InGaSTe2 [#9]
functional: r2SCAN+D4
conduction-band effective mass: 0.26 m_e

wurtzite beryllium oxide, biaxially strained by +1% in the (10-10) plane
functional: r2SCAN meta-GGA
computed smallest direct gap: 8.335 eV
measured: unstrained BeO (wurtzite, P63mc): band gap = 10.6 eV

Al3GaS4Te2 [#8]
functional: DFT (PBEsol)
remark: without LO-TO splitting
ω_max(Γ): 475 cm⁻¹

AgZnAsO4 [I-4], +1.5% biaxial strain in the (001) plane, other dimensions held
functional: MACE-MPA-0 (machine-learned potential)
strain energy per atom: 2.662 meV atom⁻¹
mean in-plane stress σ_∥ (positive = tensile): 1.770 GPa

Si4GeC3 [#215], biaxially strained by -0.8% in the (001) plane
functional: HSE06 hybrid DFT
computed E_gap: 0.00 eV

magnesium mercury zinc sulfide (Mg2HgZn3S6) [#156]
functional: DFT (PBEsol)
remark: doubtful
static relative permittivity: 9.8

NbRuIr2 intermetallic [#123]
functional: r2SCAN meta-GGA
near-Fermi-level density of states (DOS, window half-width ≈ 0.2 eV): 0.632 states/eV per atom
Fermi velocity averaged over the Fermi surface: 5.380 10⁵ m/s
direction-averaged Drude plasma frequency: 6.180 eV
bare in-plane plasma frequency ω_p,ab: 5.969 eV
c-axis Drude plasma frequency: 6.581 eV
direction-averaged resistivity scaling figure of merit (ρ_0λ): 8.004 10⁻¹⁶ Ω m²

Al2TeSBr2 [#2]
functional: HSE06+D3
computed E_gap: 3.77 eV